First-principles data

## Bi2Br3Cl3 [P312]
HSE06 hybrid DFT results
theoretical band gap: 3.45 eV

## BNa₂P₂Rb [No. 139]
DD-RSH-CAM with spin-orbit coupling results
theoretical band gap: 3.30 eV

## defect chalcopyrite CdGa2Se4 [I-4]
HSE06 hybrid DFT results
theoretical band gap: 2.44 eV
experiment: band gap 2.43 eV (defect chalcopyrite, 298 K)

## ordered Cd₀.₅Zn₀.₅Se [No. 160]
HSE06 hybrid DFT results
theoretical band gap: 1.73 eV
experiment: Cd0.5Zn0.5Se (alloy, F-43m): band gap 2.1 eV (experimental value quoted from Adachi's 2009 compilation)

## Cs3CuGe4 [Pmmn]
HSE06 hybrid DFT results
theoretical band gap: 1.40 eV

## Cl₃SnTl [No. 36]
HSE06 hybrid DFT results
theoretical band gap: 2.97 eV

## scheelite-type AgTcO4 [I41/a]
HSE06 hybrid DFT results
theoretical band gap: 2.55 eV

## F₃O₄PSn₃ [No. 146]
HSE06 hybrid DFT results
theoretical band gap: 4.88 eV
experiment: band gap 4.31 eV (powder, 295 K, diffuse reflectance)

## CLi₂N₂ [No. 139], start: r²SCAN
GW (G0W0 from r²SCAN) results
theoretical band gap: 6.37 eV

## Na5Li4Ta3S12 [P2/c]
HSE06 hybrid DFT results
theoretical band gap: 2.63 eV

## AsCs₃HgS [No. 186]
r²SCAN+rVV10 results
theoretical band gap: 1.30 eV

## Bi₂CdO₆Pb [No. 146]
HSE06 hybrid DFT results
theoretical band gap: 2.73 eV